Calculated properties

## tetragonal LaVO4, substitutional Na on the La site (Na(La)), 1/6 substitution
DSH results
calculated widest gap near the Fermi level: 3.043 eV
calculated gap between filled and empty levels: 2.514 eV
net spin moment of the cell: 2 μB
largest spin moment on one atom: 0.563 μB
experimental value: undoped LaVO4 (monoclinic monazite, P21/c): band gap 3.4 eV (powder, 300 K, diffuse reflectance)

## K3CuC4N4 in R3c
r2SCAN50 results
calculated widest gap near the Fermi level: 8.710 eV
calculated gap between filled and empty levels: 8.710 eV

## RbH2SeI in Pmma, substitutional Na on the Rb site (Na(Rb)), 1/8 substitution
hybrid DFT (HSE06) results
calculated widest gap near the Fermi level: 4.479 eV
calculated gap between filled and empty levels: 4.479 eV

## diamond cubic Si in Fd-3m
LC-ωPBE results
calculated widest gap near the Fermi level: 5.326 eV
calculated gap between filled and empty levels: 5.326 eV
experimental value: band gap 1.12 eV (cubic, 298 K)

## In3Ga2N5 in Imm2, neutral Ga-on-In antisite (site 1 of 2), 30-atom cell
hybrid DFT (HSE06) results
calculated widest gap near the Fermi level: 1.231 eV
calculated gap between filled and empty levels: 1.231 eV

## trirutile-type MgBi2O6, substitutional F on the O site (F(O)) (site 1 of 2), 1/24 substitution
hybrid DFT (HSE06) results
calculated widest gap near the Fermi level: 0.635 eV
calculated gap between filled and empty levels: 0.000 eV
experimental value: undoped MgBi2O6 (trirutile, P42/mnm): band gap 1.61 eV

## Mg2Cd2HgS5 in P1, Cu substituting for Mg (site 2 of 2), 1 in 6
RS-DDH results
remark: doubtful: the k-mesh, or the interpolation on it, may be too coarse
calculated widest gap near the Fermi level: 1.360 eV
calculated gap between filled and empty levels: 0.000 eV
largest spin moment on one atom: 0.305 μB

## MoO3-II in P21/m, Si substituting for O (site 3 of 3), 1 in 24
hybrid DFT (HSE06) results
remark: doubtful
calculated widest gap near the Fermi level: 0.933 eV
net spin moment of the cell: 0.500 μB
largest spin moment on one atom: 0.252 μB
experimental value: undoped MoO3 (Pnma): optical gap 3.05 eV (direct edge, optical spectra)

## Mg2YBiO6 in R3
DD-r2SCANH results
remark: doubtful
calculated widest gap near the Fermi level: 4.321 eV

## ordered Rb0.5Li0.5Cl in Cmcm
r2SCAN+rVV10 results
calculated widest gap near the Fermi level: 5.851 eV
calculated gap between filled and empty levels: 5.851 eV

## Hg6Zn11FeSe18 in P31m
r2SCAN+rVV10 results
remark: doubtful: the moment doesn't fit the electron count, so bands are partly filled on this k-mesh
calculated widest gap near the Fermi level: 0.286 eV
calculated gap between filled and empty levels: 0.000 eV

## In3Al3P4Sb2 in P1, neutral O interstitial, 24-atom cell
optPBE-vdW results
calculated widest gap near the Fermi level: 0.200 eV
calculated gap between filled and empty levels: 0.200 eV